We ran r2SCAN on tetragonal SnHfO4 in P-4m2 (at p = 9 GPa) and found that its a is 3.522 angstrom, its c lattice constant is 5.203 angstrom, its crystallographic density D_x is 9.292 g/cm³, its mean nearest-neighbour distance is 2.022 angstrom, its shortest Sn–neighbor distance in the first coordination shell is 2.026 angstrom and its maximum first-shell Sn–neighbour separation r_max is 2.026 angstrom.
Experiment gives unstrained VCo3 (P6/mmm) a volume of 11.21 Å³/atom (diffraction). We ran r2SCAN on VCo3 in P63/mmc (-2% biaxial strain in the (10-10) plane) and found that its volume per atom is 10.2 Å3/atom.
We ran BLYP on trigonal Sn3SeTe2 in P-3m1 and found that its calculated smallest valence-to-conduction band gap at the same k-point is 0.349 eV.
We ran PBEsol on YFe2Al2 in I4/mmm (spins alternating (110) planes) and found that its magnetic moment per atom is 0.00 μB per atom.
When Ti3Rh2Cu2Al in Pmm2 is calculated with BLYP, the R(589 nm) is 57.00 %, the index of refraction n for 589 nm light is 3.191, the extinction coefficient k at 589 nm is 3.482, the index of refraction n for 193 nm light is 1.085 and the extinction coefficient k at 193 nm is 2.195.
When Li3Mg in Fm-3m is calculated with PET-OMat-S (machine-learned potential), the compression modulus is 18 GPa.
We ran GW (G0W0@r2SCAN) on tetragonal V2Ag3LiK2O8 in P-4 ((001) biaxial strain, ε = +2%) and found that its calculated band gap is 3.35 eV.
When PtSe2 (1T, P-3m1) is measured, the band gap is 0.62 eV (film, bilayer, scanning tunneling spectroscopy). We ran OFR2 on 1T-PtSe2 (under +1.8% shear between [1-100] and [11-20]) and found that its calculated band gap is 0.00 eV.
We ran HSE06 on monoclinic HgZnCd4Se5Te in Cm (uniaxial strain ∥ [001]: +3%) and found that its a is 15.95 angstrom, its b-axis length is 4.302 angstrom, its c lattice constant is 10.67 angstrom, its crystallographic density D_x is 5.850 g/cm³, its mean nearest-neighbour distance is 2.627 angstrom and its shortest Hg–neighbor distance in the first coordination shell is 2.670 angstrom.
We ran PBEsol+DMFT on Ni3Pt4Cu in P4/mmm and found that its maximum long-time d-shell magnetic moment in the paramagnetic phase is 0.366 Bohr magnetons, its largest instantaneous d-electron local moment is 1.068 Bohr magnetons and its quasiparticle mass enhancement factor m*/m_b is 1.554.
Experimentally, TaBiO4 (phase not stated) has a band gap of 2.6 eV. We ran mBJ on tetragonal TaBiO4 in P-4m2 and found that its calculated band gap is 2.23 eV.
When monoclinic C20H18 in C2 is calculated with r2SCAN+D3(BJ), the minimum optical phonon frequency ω_min at the Γ point (imaginary modes negative) is 48.62 cm^-1.
When ZrRhCuIn in F-43m is calculated with WC, the volume per atom is 16.5 Å3/atom.
We ran MEAM (force field) on MoPt4 in I4/m (+2.4% biaxial strain in the (001) plane, other dimensions held) and found that its strain energy E_s is 28.41 meV atom⁻¹ and its avg. in-plane stress (+ = tension) is 11.69 GPa.
We ran PET-OMat-S (machine-learned potential) on cubic InNiRhMg in F-43m and found that its volume per atom is 15.5 Å3/atom.
We ran PBEsol on orthorhombic TaLaO4 (under +2.25% shear between [001] and [100]) and found that its electron effective mass is 1.47 m_e.
When SrLi2Pd in Cmcm is calculated with r2SCAN, the Debye characteristic temperature from elastic data is 225.2 K.
We ran r2SCAN+rVV10 on triclinic NbMn2MgO6 in P1 and found that its volume per atom is 10.8 Å3/atom.
We ran rev-vdW-DF2 on orthorhombic GeS in Imma (at p = 6 GPa) and found that its density of states N(E) averaged over approximately E_F ± 0.2 eV is 0.065 states/eV per atom.
We ran BEEF-vdW on orthorhombic C5H3At2N in Fmm2 (fixed C5H3I2N cell) and found that its calculated band gap is 2.73 eV.
When tetragonal InCd2Sc3 in P4/mmm is calculated with PET-OMat-S (machine-learned potential), the minimum optical phonon frequency ω_min at the Γ point (imaginary modes negative) is 79.91 cm^-1.
We ran r2SCAN on Y3Pd2In3 in P-62m (-2.4% biaxial strain in the (0001) plane) and found that its avg. in-plane stress (+ = tension) is -2.363 GPa.
When tetragonal Cu2NiFe in P4mm is calculated with EAM (force field), the minimum optical phonon frequency ω_min at the Γ point (imaginary modes negative) is 125.8 cm^-1.
We ran HSE06 on rhombohedral Zn6BeSe7 in R3m and found that its volume per atom is 22.3 Å3/atom.
When trigonal Hf2NbCr3N6 in P3m1 (at p = 5 GPa) is calculated with r2SCAN, the magnetic moment per atom is 0.61 μB per atom.
When tetragonal AgPd2 in I4/mmm is calculated with r2SCAN, the compression modulus is 155 GPa.
We ran PBEsol+DMFT on AlFe2B2 MAB phase ([100] axis strained by +3.6%, remaining dimensions unchanged) and found that its maximum long-time d-shell magnetic moment in the paramagnetic phase is 0.760 Bohr magnetons, its largest instantaneous d-electron local moment is 1.817 Bohr magnetons and its quasiparticle mass enhancement factor m*/m_b is 2.273.
When BaCaPt in P4/nmm is calculated with LDA, the volume per atom is 29.0 Å3/atom.
When hexagonal Au15Pt in P-6m2 is calculated with r2SCAN, the calculated band gap is 0.00 eV.
We ran optPBE-vdW on rhombohedral Zr6O3N in R32 (R32 chemical order, 50% hetero-pairs) and found that its density of states N(E) averaged over approximately E_F ± 0.4 eV is 0.413 states/eV per atom.
We ran PBEsol on changchengite (BiIrS) (uniaxial strain ∥ [001]: -1.2%) and found that its volume per atom is 19.1 Å3/atom.
When monoclinic BaLi2GeSTeSe2 in Cm is calculated with HSE06, the ⟨d_NN⟩ (Ge site, 4-fold coordination) is 2.376 angstrom.